## NiPtSi<sub>2</sub> (Pmn2<sub>1</sub>, #31), -3.6% biaxial strain in the (010) plane, other dimensions held
DFT-PBE results
theoretical band gap: 0.00 eV

## NiPd<sub>2</sub>PtSi<sub>4</sub> (Pm, #6)
DFT-PBEsol results
a-axis length: 5.448 Å
lattice parameter b: 3.487 Å
unit-cell parameter c: 5.888 Å
ρ<sub>calc</sub>: 8.595 g/cc
average nearest-neighbor distance ⟨d<sub>NN</sub>⟩: 2.373 Å
conventional-cell β: 90.25 degrees

## BN (F-43m, #216)
DFT-PBEsol results
remark: without LO-TO splitting
ω<sub>max</sub>(Γ): 1047 cm⁻¹
experiment: highest zone-centre phonon 1055 cm⁻¹ (zinc blende, UV Raman)

## CoFeSi<sub>4</sub> (Cmce, #64)
DFT-PBE results
largest local magnetic moment (spin contribution): 0.000 μB

## ordered Ge<sub>0.25</sub>Si<sub>0.75</sub>O<sub>2</sub> (C2/m, #12), on the lattice of SnSi3O8
HSE06@PBE results
theoretical smallest valence-to-conduction band gap at the same k-point: 4.335 eV

## TiSnS4, sheet, +2% biaxial strain in its plane
PW91 results
valence band maximum below the vacuum level: 6.62 eV

## Ti<sub>2</sub>SrBaO<sub>6</sub> (R3m, #160), +1% biaxial strain in the (0001) plane
PBEsol+U results
theoretical band gap: 2.43 eV
experiment: Ba0.5Sr0.5TiO3 (alloy, Pm-3m): optical gap 3.2 eV (film, spin-coated at 8000 rpm on Si, annealed at 850 C, Tauc plot from reflectance)

## ordered Ta<sub>0.5</sub>Nb<sub>0.5</sub>Co<sub>2</sub> (F-43m, #216), spins alternating (001) planes
DFT-PBEsol results
N(E) within ~0.2 eV of E<sub>F</sub>: 1.538 states/eV per atom
largest local magnetic moment (spin contribution): 0.000 μB
ΔE vs. the FM-initialized calculation: 0.69 meV per Co atom

## Zn2SeTe (P3m1)
DFT (LDA) results
remark: doubtful: the gap is so narrow that the bands may be inverted
average electron effective mass: 0.05 m0

## Ga<sub>2</sub>NAs (Cm, #8), on the lattice of Ga2NP
DFT-r2SCAN results
N(E) within ~0.4 eV of E<sub>F</sub>: 0.033 states/eV per atom

## Si<sub>2</sub>Ge (P6<sub>3</sub>/mmc, #194)
DFT-PBEsol results
ρ<sub>calc</sub>: 4.495 g/cc
average nearest-neighbor distance ⟨d<sub>NN</sub>⟩: 2.622 Å
a-axis length: 4.577 Å
unit-cell parameter c: 5.245 Å
average first-shell bond length around the Si site: 2.861 Å

## AlAgCo (I4mm, #107), -1.6% uniaxial strain along [001]
PET-OMAD-S (machine-learned potential) results
volume per atom: 13.3 Å^3/atom

## TiZrPb<sub>2</sub>O<sub>6</sub> (R3m, #160)
DFT-PBE results
m<sub>h</sub>* (harmonic average over directions): 0.632 m0

## AlPbS<sub>2</sub>F (P4/mmm, #123)
revPBE results
volume per atom: 18.3 Å^3/atom

## ZnGeSn<sub>2</sub>P<sub>4</sub> (I-4, #82)
PET-MAD-S 1.6 (machine-learned potential) results
formation energy: 0.02 eV/atom

## ZnCdMg<sub>2</sub>O<sub>4</sub> (P4/mmm, #123), +1.5% biaxial strain in the (001) plane
DFT (LDA) results
wavenumber of the lowest-lying optical phonon at the Brillouin zone centre (negative if imaginary): 104.1 cm⁻¹

## SnAl<sub>2</sub>CaO<sub>6</sub> (R32, #155)
rigid-ion Morse (force field) results
volume per atom: 10.0 Å^3/atom

## In5Sb4As (Imm2)
DFT-PBE results
ρ<sub>calc</sub>: 5.381 g/cc
average nearest-neighbor distance ⟨d<sub>NN</sub>⟩: 2.798 Å
a-axis length: 4.644 Å
lattice parameter b: 23.15 Å
unit-cell parameter c: 6.522 Å
average distance from the Sb site to its 4 nearest neighbors: 2.865 Å

## InAlN2 (I-42d), +2.4% biaxial strain in the (001) plane
DFT-PBEsol results
volume per atom: 12.9 Å^3/atom

## ZrCrN2 (P-6m2)
DFT-PBE results
formation energy: -0.81 eV/atom

## ordered Si<sub>0.5</sub>Ge<sub>0.5</sub> (R3m, #160), +0.8% biaxial strain in the (0001) plane
GFN1-xTB (tight binding) results
volume per atom: 23.4 Å^3/atom

## Zn2STe (R3m)
vdW-DF-cx results
wavenumber of the lowest-lying optical phonon at the Brillouin zone centre (negative if imaginary): 45.20 cm⁻¹

## hexagonal close-packed Mg
PET-MAD-S 1.6 (machine-learned potential) results
volume per atom: 22.8 Å^3/atom
experiment: volume 23.24 Å³/atom (diffraction)

## Au8S (F-43m), at 4 GPa
vdW-DF2 results
N(E) within ~0.2 eV of E<sub>F</sub>: 0.128 states/eV per atom

## SnO, two-dimensional crystal
DFT-PBEsol results
theoretical smallest valence-to-conduction band gap at the same k-point: 2.739 eV

## Ga<sub>2</sub>NP (Cm, #8)
PBEsol+D3 results
volume per atom: 15.4 Å^3/atom

## Fe<sub>4</sub>ZnMnO<sub>8</sub> (F-43m, #216)
PBE+U results
volume per atom: 11.3 Å^3/atom

## SnAu<sub>4</sub>Mg (F-43m, #216)
MACE-MPA-0 (machine-learned potential) results
formation energy: -0.15 eV/atom

## Ru<sub>2</sub>TaTi (P4/mmm, #123)
DFT-PBE results
Debye temperature from elastic constants: 349.5 K

## Mo<sub>3</sub>Ti<sub>3</sub>C<sub>2</sub>N<sub>4</sub> (P-3m1, #164)
DFT-PBEsol results
formation energy: -0.71 eV/atom

## gamma-CuBr, +2% uniaxial strain along [111]
DFT-r2SCAN results
theoretical band gap: 0.84 eV
experiment: unstrained CuBr (cubic, F-43m): band gap 2.94 eV (293 K)

## Cd<sub>6</sub>S<sub>2</sub>SeTe<sub>3</sub> (Cm, #8)
PBE+D3 results
theoretical smallest valence-to-conduction band gap at the same k-point: 0.611 eV